According to PBEsol, EuZr(BO₃)₂ (R3̄c, no. 167) has an energy to promote an f electron to empty band states (Hubbard-I limit) of 3.2 eV. According to r2SCAN, MgMnGe (P4/nmm, no. 129) has a highest magnetic moment on any atom of 3.58 Bohr magnetons, a volume magnetization μ_0M of 0.00 T, a magnitude of the spin polarisation P at the Fermi energy of 0.0 % and an E(lowest non-FM order) − E(FM) of -149.7 meV per magnetic atom. Measurements on it find an ordered moment of 2.9 μB (powder, for Mn, 2 K, neutron diffraction). According to r2SCAN+rVV10, Tl₂HfI₆ (P4/mnc, no. 128) has a formation enthalpy of -0.91 eV per atom. According to r2SCAN+rVV10, CeAgPO (R3̄m, no. 166) has a formation enthalpy of -1.84 eV per atom. At the r2SCAN+rVV10 level, RbZn₂GaAs₃ (P4₂/mmc, no. 131) shows a calculated band-gap energy of 0.00 eV. According to r2SCAN+U, Sr₂FeTaO₆ (P2₁/c, no. 14) has a highest magnetic moment on any atom of 4.03 Bohr magnetons, a volume magnetization μ_0M of 0.00 T and an E(lowest non-FM order) − E(FM) of -23 meV per magnetic atom. At the PBE level, Be₂NH (R3̄m, no. 166) shows a formation enthalpy of -0.63 eV per atom. At the r2SCAN level, LiGaSi₂O₆ (C222, no. 21) shows a calculated density of 2.85 g/cm3, a ΔE vs. competing phases of 25 meV atom⁻¹ and an energy of cohesion of 5.78 eV per atom. At the r2SCAN level, Na₄UO₅ (I4/m, no. 87) shows a formation enthalpy of -2.53 eV per atom. As measured, it has a formation enthalpy of -2457 kJ/mol (298.15 K, solution calorimetry). At the r2SCAN fit to orders level, MnCN₂ (R3̄m, no. 166) (transition: Néel) shows a Weiss temperature θ from a fit to spin-configuration energies of -378 K, a magnon bandwidth from energy mapping of 27 meV and a magnon speed from a fit to the energies of magnetic configurations of 19.4 km s⁻¹. At the r2SCAN level, LiClO₄ (Cmcm, no. 63) shows a calculated smallest direct band-gap energy E_g,dir of 7.00 eV. At the r2SCAN level, BeCr₂O₄ (Pnma, no. 62) shows a calculated density of 4.66 g/cm3, a ΔE vs. competing phases of -8 meV atom⁻¹ and an energy of cohesion of 5.76 eV per atom. As measured, it has a density of 4420 kg/m³, or 4.42 g/cm³. According to r2SCAN, HfPtGe (Pnma, no. 62) has a total magnetic moment per atom of 0.00 μB per atom. At the r2SCAN level, TiBeGe (P6₃/mmc, no. 194) shows a compression modulus of 133 GPa. According to r2SCAN, Ca₂Si (Fm3̄m, no. 225) has a high-frequency dielectric constant ε_∞ (r2SCAN) of 9.70. At the r2SCAN+U level, alpha-PbO2-type MnF₂ shows a calculated density of 3.99 g/cm3. Experimentally, it has a density of 3.99 g/cm³ (orthorhombic high-pressure phase (II), X-ray density, X-ray diffraction).